Simulation summary

compound & space group & system & method & remark & result & lab value \\
\hline
magnesium metavanadate & C2/m, #12 & at 8 GPa & TM & - & V/N 10.3 Å³/atom & MgV2O6 (C2/m) at ambient pressure: volume 11.28 Å³/atom (diffraction) \\
ZnIn4P4Se & R3m & - & RS-DDH+SOC & - & calculated lowest direct bandgap 1.164 eV & - \\
gallium tantalate & F$\bar{4}$3m, #216 & - & MACE-MPA-0+D3(BJ) (machine-learned potential) & - & V/N 25.5 Å³/atom & - \\
intermetallic TiNi$_2$Al$_3$ & P4/mmm, #123 & - & GAM & - & V/N 13.3 Å³/atom & - \\
Sc$_2$Sr$_3$O$_5$Se & P4/mmm, #123 & - & r2SCAN & - & formation energy from the elements -3.28 eV/atom & - \\
intermetallic Pt$_2$CdCu & P4mm, #99 & - & rev-vdW-DF2 & - & density of states N(E) averaged over approximately E$_F$ ± 0.2 eV 0.520 states/eV per atom; average band velocity magnitude at E$_F$ 6.376 10⁵ m/s & - \\
Mo$_3$Te$_5$Se & R3, #146 & - & rVV10 & doubtful: the gap is so narrow that the bands may be inverted & hole eff. mass (directional harmonic avg.) 0.548 m₀ & - \\
KNN & Pm, #6 & -1.5% biaxial strain in the (001) plane & PBEsol & without LO-TO splitting & top zone-centre optical mode 862 cm⁻¹ & - \\
scandium oxysulfide & P6$_3$/mmc, #194 & - & PET-OMat-S+D3(BJ) (machine-learned potential) & - & V/N 13.4 Å³/atom & volume 13.43 Å³/atom (diffraction) \\
Pt$_2$S$_2$SeTe & P1, #1 & - & r2SCAN+D3(BJ) & - & V/N 20.2 Å³/atom & - \\
BeZnS$_2$ (beryllium zinc sulfide) & R3m, #160 & -1.6% biaxial strain in the (0001) plane & MS2 & - & V/N 16.4 Å³/atom & - \\
WNbSSe$_3$ & P3m1, #156 & - & LDA & - & density of states N(E) averaged over approximately E$_F$ ± 0.2 eV 0.511 states/eV per atom & - \\